Calculated properties

NiS2O7 (P-1) by r2SCAN meta-GGA (remark: doubtful: it includes the strain energy of another functional's geometry) → E_form -1.39 eV per atom
HgZnSSe (No. 10) by DFT (PBEsol) → E_form -0.23 eV per atom
NaSb (No. 14) by r2SCAN meta-GGA → E_form -0.46 eV per atom; vs experimental value: formation enthalpy = -62.75 kJ/mol (298.15 K, National Bureau of Standards selected value)
HfGeO4 (P-4m2) by SevenNet-l3i5 (machine-learned potential) → E_form -2.34 eV per atom
RbMgCrBr6 (P312) by r2SCAN meta-GGA → E_form -1.61 eV per atom
TiSnTaTe6 (No. 156) by DFT-LDA (remark: doubtful: it includes the strain energy of another functional's geometry) → E_form -0.31 eV per atom
MgPtGa (P-6m2) by DFT (PBEsol) → E_form -0.65 eV per atom
Mo3Se4 (No. 166) by optB86b-vdW (remark: not the ground state; doubtful: it includes the strain energy of another functional's geometry) → E_form 0.20 eV per atom
WRe2S2Se4 (No. 156) by DFT-LDA (remark: doubtful: it includes the strain energy of another functional's geometry) → E_form -0.39 eV per atom
Ag2CuAsS4 (No. 39) by r2SCAN meta-GGA → E_form -0.11 eV per atom
Hf2TiSe3Te3 (P3m1) by MS-PBEl (remark: doubtful: it includes the strain energy of another functional's geometry) → E_form -1.04 eV per atom
SrMg2Te3 (No. 164) by HSE06 hybrid DFT (remark: doubtful: it includes the strain energy of another functional's geometry) → E_form -1.25 eV per atom
Pd2GeS6 (C2/m) by r2SCAN+D3(BJ) → E_form -0.36 eV per atom
Nb4Ni (No. 69) by RPA@r2SCAN → E_form -0.03 eV per atom
V5W2 (No. 166) by RPA@r2SCAN → E_form -0.04 eV per atom
ScPt2Pb (No. 63) by HSE06 hybrid DFT → E_form -0.93 eV per atom